Calculated properties

Formula  Symmetry  Case  Theory  Remark  Result  expt.
ordered Sn$_{0.5}$Ge$_{0.5}$Se$_{2}$  C2  -  r2SCANh  -  computed smallest direct gap 2.462 eV  -
Sc4O2SbTe  P-6m2  -  PBEsol  doubtful  resistivity from phonons at 300 K (along c) 142.0 μΩ cm; electron-phonon coupling constant λ 0.456  -
V$_{6}$PtAl  Pm$\bar{3}$  -  HSE06  -  density of states within about 0.2 eV of the Fermi level 0.650 states/eV per atom; shear modulus (Hill average) 104.1 GPa; Young's modulus (Hill average) 269.6 GPa; elastic constant C11 431.5 GPa; elastic constant C12 112.1 GPa; elastic constant C44 77.67 GPa  -
ScPd$_{2}$Ga  P4/mmm  -  PET-OMAD-S (machine-learned potential)  -  volume 15.9 Å³/atom  ScPd2Ga (Fm-3m): volume 15.97 Å³/atom (diffraction)
NaAgPbSnCl$_{6}$  R3  -  HSE06  -  volume 29.1 Å³/atom  -
Sn$_{2}$PtSe$_{5}$S  Cm  -  rVV10  doubtful  mean electron mass 0.13 m_e  -
NiAu$_{5}$  Cmmm  -  EAM (force field)  -  volume 16.1 Å³/atom  -
Sr$_{2}$AsCl  R$\bar{3}$m  +3% biaxial strain in (0001), no Poisson relaxation  WC  -  computed band gap 1.22 eV  -